First-principles data

With HSE06, we obtain for SrO2 (I4/mmm, no. 139) a theoretical least direct gap of 4.67 eV.
With HSE06, we obtain for CsTl3F4 (R3m, no. 160) a theoretical least direct gap of 3.68 eV.
With HSE06, we obtain for LaTaON2 (Cc, no. 9) a theoretical least direct gap of 2.40 eV. Measurements on LaTaON2 (alloy, Imma) find a band gap of 2.0 eV (optical measurement).
Calculations on Na2LiSbSe3 (P213) with HSE06 yield a theoretical least direct gap of 2.73 eV.
Calculations on CsTlO2 (R-3m, no. 166) with B3LYP yield a theoretical least direct gap of 2.44 eV and a density of 8.08 g/cm³.
Calculations on SrCdGe2O6 (C2/m, no. 12) with r2SCAN yield a theoretical least direct gap of 3.14 eV.
With HSE06, we obtain for B8S15 (Cm, no. 8) a theoretical least direct gap of 3.41 eV.
With r2SCAN, we obtain for LaOS (Cmce, no. 64) a theoretical least direct gap of 2.36 eV.
With HSE06, we obtain for Hg2P2Se6 (P-1, no. 2) a theoretical least direct gap of 1.81 eV.
With HSE06, we obtain for columbite-type MgV2O6 (Pbcn) a theoretical least direct gap of 3.61 eV.
Calculations on KTl2NbTe4 (I-42m) with HSE06 yield a theoretical least direct gap of 1.85 eV.
With HSE06, we obtain for CaBr2Cl4 (P2/m) a theoretical least direct gap of 2.48 eV.
With r²SCAN+rVV10, we obtain for NbWO5(ClO2) (P1, no. 1) a theoretical least direct gap of 1.38 eV.
Calculations on CaPbF4 (I4_1/amd, no. 141) with HSE06 yield a theoretical least direct gap of 6.30 eV.
With HSE06, we obtain for TlOBr (Pmmn) a theoretical least direct gap of 1.76 eV.
With HSE06, we obtain for BaTeO3 (R3m) a theoretical least direct gap of 2.23 eV. Measurements on BaTeO3 (P21/m) find a smallest direct gap of 3.8 eV (powder, diffuse reflectance).